SnS2 (space group Fd-3m, no. 227), -1% uniaxial strain along [110]
functional: HSEsol
calculated minimum direct band gap: 2.037 eV
expt.: unstrained SnS2 (CdI2 type, P-3m1): smallest direct gap 2.88 eV (single crystal, forbidden direct transitions, optical absorption)

WTi3O8 (space group C2/m), -1% biaxial strain in the (001) plane
functional: DFT (PBEsol)
remark: doubtful
strain energy per atom: 2.132 meV atom⁻¹
mean biaxial stress (tension positive): -2.818 GPa

CuPt-ordered InGaAs2 (space group R3m, no. 160), -2% biaxial strain in the (0001) plane
functional: MACE-MPA-0 (machine-learned potential)
average volume per atom: 26.1 Å3/atom

BeAl2P2S (space group P-6m2, no. 187)
functional: rSCAN
remark: doubtful: it includes the strain energy of another functional's geometry
E_form: -0.43 eV per atom

Ag5CuGaSn (space group Pmm2), +1.5% uniaxial strain along [100]
functional: DFT (PBE)
unit-cell parameter a: 4.748 Å
lattice parameter b: 5.923 Å
lattice parameter c: 5.063 Å
density: 9.229 g/cm³
mean distance to the closest neighbouring atom: 2.848 Å
minimum distance from Ga to its nearest neighbors: 2.827 Å

Pd2SeTe, sheet, on the lattice of Ni2SeTe
functional: RPBE
remark: doubtful
work function: 4.90 eV

BaSrTi2O6 (space group P4/mmm, no. 123), +1.2% biaxial strain in the (110) plane
functional: DFT (PBEsol)
remark: doubtful
m_h* (harmonic average over directions): 1.128 m₀

NaLaTi2O6 (space group I-42m, no. 121)
functional: DFT-LDA
remark: doubtful: it includes the strain energy of another functional's geometry
E_form: -3.37 eV per atom

LiNbO3-type ZnSnO3, +2% uniaxial strain along [11-20]
functional: DFT (PBEsol)
unit-cell parameter a: 5.286 Å
lattice parameter c: 13.94 Å
density: 6.766 g/cm³
mean distance to the closest neighbouring atom: 2.012 Å
minimum distance from Sn to its nearest neighbors: 2.050 Å
longest Sn–neighbour distance in the first coordination sphere: 2.129 Å
expt.: unstrained ZnSnO3 (R3c): a = 5.262, c = 14.003 Å (powder)

ZrAlC2 (space group P4/mmm)
functional: DFT (PBEsol)
bulk modulus K: 198 GPa

Zn2SSe (space group Cm, no. 8)
functional: vdW-DF-C09
average volume per atom: 21.4 Å3/atom

In3Al2N2Sb3 (space group Imm2, no. 44)
functional: DFT (PBE)
E_form: 0.10 eV per atom